Computed values

According to PET-OMAD-S (machine-learned potential), LaYAl2O6 (R32) (-1.2% biaxial strain in the (0001) plane) has an energy relative to the unstrained cell of 4.384 meV/atom and a mean in-plane stress, positive in tension of -5.566 GPa.
According to LDA, Cd2SSe (P4/mmm) (at 6 GPa) has a volume of 19 Å³/atom.
According to EAM (force field), NiFe2 (Fd-3m) has an energy relative to the Cmme structure of 238.0 meV/atom.
According to r2SCAN, BiLi2AsF12 (P-1) (+1.6% biaxial strain in the (001) plane) has an energy relative to the unstrained cell of 0.943 meV/atom and a mean in-plane stress, positive in tension of 0.721 GPa.
According to PBEsol, CrB4 (Immm) (+1% biaxial strain in the (010) plane) has a lattice constant a of 2.859 Å, a lattice constant b of 4.698 Å, a lattice constant c of 5.521 Å, a density of 4.266 g/cm³, a mean distance to the nearest neighbour of 1.814 Å and a shortest distance from B to its first shell of neighbours of 1.741 Å. Experiment gives CrB4 (Immm) a = 2.872, b = 4.748, c = 5.486 Å (293 K, diffraction, on the paper's own axes). Experiment gives unstrained CrB4 (Pnnm) a density of 4.25 g/cm³ (theoretical density).
According to PBEsol, Pb2ZrHfO6 (P4/mmm) (remark: doubtful) has a mean electron mass of 0.26 m_e.
At the PBE level, TaGa (Cmmm) shows an energy of formation of -0.1 eV/atom.
According to HSE06@PBE, NaCl-type SrSe has a calculated band gap of 3.2 eV. When it is measured, the band gap is 3.81 eV (NaCl type, single crystal, 2 K, indirect, X conduction band to Gamma valence band).
At the PBEsol level, a sheet of NbHfS4 shows a work function of 5.4 eV.
According to HSE06@PBE, MoWO6 (P4mm) has a calculated smallest direct gap of 1.820 eV.
According to PBEsol, Al5Ni (R-3c) has a density of states within about 0.4 eV of the Fermi level of 0.447 states/eV per atom.
According to PBEsol, Al3Li2La (P6/mmm) has a density of 3.403 g/cm³, a mean distance to the nearest neighbour of 2.774 Å, a lattice constant a of 5.500 Å, a lattice constant c of 4.353 Å and a mean distance from the Li site to its 6 nearest neighbours of 2.694 Å.